When tetragonal In2GaAlSb4 in P-42m, no. 111 is calculated with DFT-PBE (remark: doubtful), the C13 is 30.59 GPa, the C33 is 63.54 GPa and the C44 is 28.19 GPa.
We ran PET-OMat-S (machine-learned potential) on trigonal Pb2Hg2S3Se in P3m1, no. 156 (remark: without LO-TO splitting) and found that its top zone-centre optical mode is 245 cm^-1.
We ran revPBE on LaLu2ScO6 in P3m1 (remark: doubtful: it includes the strain energy of another functional's geometry) and found that its E_form is -3.17 eV per atom.
When trigonal GaAlAs2 in P3m1, no. 156 is calculated with DFT-PBEsol, the atomic volume is 22.8 Å^3/atom.
When hexagonal LiAuSe in P63/mmc, no. 194 is calculated with DFT-PBEsol, the E_form is -0.48 eV per atom.
We ran DFT (LDA) on Ga3PAs2 in Pmm2 (+2% biaxial strain in the (100) plane) and found that its effective mass of electrons is 0.03 m_e.
When trigonal InGa3Se3S in P3m1, no. 156 is calculated with optB88-vdW, the effective mass of electrons is 0.11 m_e.
We ran MACE-MPA-0+D3(BJ) (machine-learned potential) on tetragonal Zr2GeSiO8 in I-4, no. 82 (ε_[110] = -1.2%, uniaxial) and found that its energy relative to the unstrained structure is 1.302 meV atom⁻¹ and its σ_uniaxial (tensile > 0) is -3.338 GPa.
Experimentally, unstrained SiO2 (P41212) has a volume of 14.27 Å³/atom (diffraction). When α-cristobalite SiO2 in P41212, no. 92 (ε_[100] = -1.2%, uniaxial) is calculated with DFT-PBEsol, the atomic volume is 14.7 Å^3/atom.
As measured, unstrained BaZrO3 (cubic perovskite, Pm-3m) has a band gap of 5.3 eV. When tetragonal BaZrO3 in P4mm, no. 99 (in the unit cell of PbZrO3) is calculated with DFT-HSE06, the calculated electronic band gap is 4.67 eV.
We ran SevenNet-0 (machine-learned potential) on orthorhombic WMoO6 in Pmm2, no. 25 ((001) in-plane biaxial strain of -3%) and found that its atomic volume is 14.3 Å^3/atom.
We ran PET-MAD-S 1.6+D3(BJ) (machine-learned potential) on trigonal Sb2STe2 in P3m1, no. 156 and found that its atomic volume is 29.6 Å^3/atom.
Experimentally, PtAs2 (Pa-3) has a volume of 17.70 Å³/atom (diffraction). When PtAs2 in Pa-3 is calculated with DFT-PBE, the atomic volume is 18.5 Å^3/atom.
Measurements on Fe0.5Ni0.5 (alloy, Fm-3m) find a saturation moment per atom of 1.69 μB (experimental value quoted from Swartzendruber et al.). When monoclinic NiFe in C2/m, no. 12 is calculated with DFT-PBE, the net magnetic moment μ is 1.63 μB/atom.
When trigonal LiAgGa2Si2 in P-3m1, no. 164 (pressure: 1.5 GPa) is calculated with DFT-PBE, the D(E) averaged from about 0.2 eV below to about 0.2 eV above E_F is 0.207 states/eV per atom.
We ran WC on cubic VFeSb in F-43m, no. 216 (in the unit cell of NbFeSb) and found that its maximum local spin moment is 0.088 Bohr magnetons, its Poisson's ratio (Voigt–Reuss–Hill average) is 0.212, its longitudinal acoustic velocity (polycrystalline average) is 3.948 km s⁻¹, its isotropic aggregate V_S is 2.385 km s⁻¹ and its elastic-constant Debye temperature T_D is 303.7 K.
We ran rSCAN on monoclinic TiV3O8 in P2/m, no. 10 ((001) in-plane biaxial strain of +1%) and found that its net magnetic moment μ is 0.25 μB/atom.
When monoclinic Cs4Cr2S5 in Cm, no. 8 is calculated with DFT (LDA), the maximum local spin moment is 3.166 Bohr magnetons.
In experiments on unstrained BN (P63/mmc), the volume is 9.04 Å³/atom (diffraction). We ran DFT (LDA) on h-BN in P63/mmc (+2.4% uniaxial strain along [1-100]) and found that its atomic volume is 8.9 Å^3/atom.
We ran AM05 on Al2NP in Ima2 (remark: doubtful: it includes the strain energy of another functional's geometry) and found that its E − E(R3m ordering) is -26.82 meV atom⁻¹.
When tetragonal YGaN2 in P-4m2, no. 115 is calculated with GW (G0W0@PBE), the calculated minimum direct band gap is 2.331 eV.
When Hf2ZrTiO8 in P2 (+1.6% uniaxial strain along [001]) is calculated with GW (G0W0@PBE), the calculated electronic band gap is 4.80 eV.
We ran DFT-PBEsol on orthorhombic CuCo2Ni in Pmm2, no. 25 and found that its net magnetic moment μ is 1.00 μB/atom.
When filled skutterudite YOs4P12 is calculated with SCAN (remark: doubtful: it includes the strain energy of another functional's geometry), the E_form is -0.66 eV per atom.